Computed values

| Compound | Symmetry | System | Method | Remark | Result | experimental value |
|---|---|---|---|---|---|---|
| TaSn$_2$SSe$_5$ | P3m1, #156 | - | rev-vdW-DF2 | - | formation energy -0.5 eV/atom | - |
| Y$_3$PBi$_2$ | P$\bar{3}$m1, #164 | - | HSE | - | density of states within about 0.2 eV of the Fermi level 0.131 states/eV per atom | - |
| rock-salt NaF | Fm-3m | - | HSE06@PBE | - | calculated band gap 8.5 eV | band gap = 11.5 eV |
| HfSn$_2$S$_5$Se | Cm, #8 | - | rev-vdW-DF2 | doubtful | hole mass (harmonic mean over directions) 0.370 m_e | - |
| Y$_2$PbSi | Amm2, #38 | - | GGA-PBEsol | - | transverse speed of sound in a polycrystal 2.558 km/s; elastic Debye temperature 291.2 K | - |
| Hf$_2$Ir$_3$Ni$_3$ | Pmmm, #47 | - | r²SCAN | - | formation energy -0.7 eV/atom | - |
| NaLiCuF$_6$ | P$\bar{3}$1m, #162 | - | N12 | - | density of states within about 0.4 eV of the Fermi level 0.828 states/eV per atom; spin polarisation near the Fermi level -26.52 %; largest spin moment on one atom 0.945 μB | - |
| In$_4$Al$_2$N$_3$As$_3$ | P3m1, #156 | pressure: 1.5 GPa | r²SCAN | - | change in volume -1.686 % | - |
| BiNb2Te3 | P-3m1 | - | HSE06+D3(BJ) | doubtful: it includes the strain energy of another functional's geometry | formation energy 0.0 eV/atom | - |
| CsGaSe3 | Cc | - | r²SCAN | doubtful | electron effective mass 0.99 m_e | - |
| MgAlNO | Pmc2$_1$, #26 | - | TASK | - | electron effective mass 0.35 m_e | - |
| GeBi2Se4 | - | sheet | HSE | - | calculated band gap 0.4 eV | - |
| MgPt$_5$Pd$_2$ | I4/mmm, #139 | - | PBEsol+DMFT | - | largest lasting moment of a d shell in the paramagnet 0.042 μB; largest instantaneous moment of a d shell 0.726 μB; mass enhancement of the quasiparticles 1.026 | - |
| In$_5$AlP$_4$Sb$_2$ | P3m1, #156 | - | PET-OMAD-S (machine-learned potential) | - | lowest optical phonon at the zone centre (negative if imaginary) 23.60 cm⁻¹ | - |
| SrSnO3 | P63mc | at 15 GPa | vdW-DF2 | - | volume 14 Å³/atom | SrSnO3 (Pnma) at ambient pressure: volume = 13.13 Å³/atom (diffraction) |
| P2Te3 | C2/m | - | vdW-DF2 | - | formation energy 0.2 eV/atom | - |